Crystal, Space group, Case, experimental value, Method, Remark, Theoretical lowest direct band-gap energy E_dir [eV]
rhombohedral ordered K0.5Li0.5BiO3, R32, under 9 GPa pressure, -, PBE0@PBE, -, 1.899
tetragonal lead tin titanium oxide (Pb2SnTiO6), P4mm, "(001) biaxial strain, ε = -3%", -, HSEsol, -, 3.004
GeHfO4, P-421m, -, -, GW (G0W0 from PBE), -, 4.309
cubic germanium(IV) bromide (GeBr4), P-43m, "(001) biaxial strain, ε = +3%", -, LDA, -, 2.276
cubic cesium lead tribromide, Pm-3m, -, -, LDA, -, 1.517
trigonal ordered MoS0.75Se0.75Te0.5, P3m1, -, -, r2SCANh, -, 1.128
rhombohedral AuAsSSe, R3m, under 3 GPa pressure, -, revPBE, -, 1.420
hexagonal gallium aluminum nitride (GaAl2N3), P63mc, -, "GaAl2N3 (alloy, P63mc): band gap = 4.87 eV (film, optical transmittance and reflectance)", rSCAN, -, 3.751
YTe2I2, -, sheet, -, HSE06, -, 1.828
trigonal hafnium zirconium selenide (Hf2ZrSe6), P-3m1, -, -, LDA, doubtful: the gap is so narrow that the bands may be crossed or inverted, 0.925
trigonal lithium rhodium aluminum oxide (Li2RhAlO4), P-3m1, -, -, GW (G0W0 from PBE), -, 2.480
rhombohedral ordered In0.5Ga0.5N, R-3m, -, "In0.5Ga0.5N (alloy, wurtzite, P63mc): band gap = 1.75 eV (film, 295 K, optical absorption)", B3LYP, -, 2.044
tetragonal CsRbFCl, P4mm, +0.5% uniaxial strain parallel to [110], -, HSE06@PBE, -, 6.287
AuCuO4F2, -, sheet, -, PBEsol, -, 1.147
monoclinic ordered Cd0.25Zn0.75O, Cm, "(001) biaxial strain, ε = +2.25%", "Cd0.25Zn0.75O (alloy, P63mc): band gap = 2.46 eV (film, near-band-edge luminescence)", HSE06@PBE, -, 1.813
vacancy-ordered double perovskite cesium hexachloroplumbate(IV), Fm-3m, +1.5% uniaxial strain parallel to [111], -, RPBE, -, 1.084